Simulation summary

With AM05, we obtain for ordered Mg₀.₅Zn₀.₅O [P3m1, No. 156] (under an applied pressure of 15 GPa) a calculated band gap of 2.03 eV. As measured, Mg0.5Zn0.5O (alloy) has a band gap of 4.5 eV (film, metastable solid solution).
With PBE, we obtain for Pd₂InSb [P2₁, No. 4] (fixed Ni₂InSb cell) a calculated band gap of 0.00 eV.
Calculations on ordered Mg₀.₇₅Cd₀.₂₅O [Cm, No. 8] (under an applied pressure of 4 GPa) with LDA yield a calculated band gap of 1.28 eV.
With LDA, we obtain for ZrSi₃O₈ [P3m1, No. 156] (fixed GeSi₃O₈ cell) a calculated band gap of 4.62 eV.
Calculations on AlB₃N₃P [Cm, No. 8] (+1% (001) biaxial strain) with HSE06@PBE yield a calculated band gap of 1.64 eV.
With HSE06@PBE, we obtain for ordered Sn₀.₅Ge₀.₅O₂ [Imm2, No. 44] a calculated band gap of 2.43 eV.
With rSCAN, we obtain for ordered PbZr₀.₅Ti₀.₅O₃ [P4mm, No. 99] a calculated band gap of 2.77 eV.
Calculations on FeSe [R3̄m, No. 166] with r2SCAN yield a calculated band gap of 0.00 eV.
With WC, we obtain for CoNi₂Si₆ [Immm, No. 71] (under an applied pressure of 2.5 GPa) a calculated band gap of 0.00 eV.
With PBEsol, we obtain for Cu₂ZnTiSe₄ [I4̄2m, No. 121] a calculated band gap of 0.41 eV.
With PBE, we obtain for ordered FeSe₀.₅Te₀.₅ [P6̄m2, No. 187] (uniaxially strained by +3% along [11̄00]) a calculated band gap of 0.00 eV.
Calculations on SiGeN₂O [Cc, No. 9] (uniaxially strained by -1% along [100]) with HSE06@PBE yield a calculated band gap of 5.28 eV.
With HSE06@PBE, we obtain for ordered Mg₀.₆₂₅Cd₀.₃₇₅S [P222, No. 16] (uniaxially strained by -0.5% along [100]) a calculated band gap of 3.42 eV.
Calculations on Sn2GeSi [P-4m2] with PBE yield a calculated band gap of 0.00 eV.
Calculations on ordered Ti₀.₅Zr₀.₅C [P6₃mc, No. 186] with PW91 yield a calculated band gap of 0.45 eV.
Calculations on HfZrNb2Se8 [Pmm2] (at 7.5 GPa) with LDA yield a calculated band gap of 0.00 eV.
With r2SCANh, we obtain for InGa₄AlN₆ [P3m1, No. 156] a calculated band gap of 1.93 eV.
With PBE, we obtain for InS [Fm3̄m, No. 225] a calculated band gap of 0.00 eV. As measured, InS (Pnnm) has a band gap of 1.9 eV (single crystal, 300 K, optical measurements).
Calculations on hexagonal CrSi₂ (under an applied pressure of 3 GPa) with HSE06 yield a calculated band gap of 1.23 eV. Measurements on CrSi2 (C40 hexagonal, P6222) at ambient pressure find a band gap of 0.35 eV (indirect).
With PBEsol, we obtain for ordered Hf₀.₂₅Zr₀.₇₅O₂ [Pmm2, No. 25] (uniaxially strained by +2.4% along [001]) a calculated band gap of 4.17 eV.
With PBEsol, we obtain for PtAgCuNi [Pmmm, No. 47] (fixed PtAgCuAl cell) a calculated band gap of 0.00 eV.
With GW (G0W0 from PBEsol), we obtain for AuGaCl₄ [C2/m, No. 12] a calculated band gap of 2.57 eV.
Calculations on ordered PtNiSi₀.₅Ge₁.₅ [Pm, No. 6] (uniaxially strained by -0.5% along [001]) with PBEsol yield a calculated band gap of 0.00 eV.
With GFN1-xTB (tight binding), we obtain for B₂NP [Cmm2, No. 35] a calculated band gap of 0.82 eV.
With PBEsol, we obtain for MnCoP [Pnma, No. 62] (-1% (100) biaxial strain) a calculated band gap of 0.00 eV.
With HSE06, we obtain for HfZr2TiS8 [P-42m] a calculated band gap of 1.55 eV.
With GW (G0W0 from PBE), we obtain for ordered ScIn₀.₅Ga₀.₅O₃ [R3, No. 146] a calculated band gap of 4.83 eV.
Calculations on AlB₃N₄ [Imm2, No. 44] (under an applied pressure of 4.5 GPa) with rev-vdW-DF2 yield a calculated band gap of 2.07 eV.
Calculations on NiGaZn₂ [P4/mmm, No. 123] (+0.5% (001) biaxial strain) with PBE yield a calculated band gap of 0.00 eV.
With LDA, we obtain for ordered Ge₀.₇₅Si₀.₂₅ [P3̄m1, No. 164] a calculated band gap of 0.00 eV.
Calculations on Sr2CaF6 [Immm] with HSE06 yield a calculated band gap of 9.16 eV.
With PBEsol, we obtain for GeZrO₄ [R3̄m, No. 166] (fixed HfZrO₄ cell) a calculated band gap of 0.94 eV.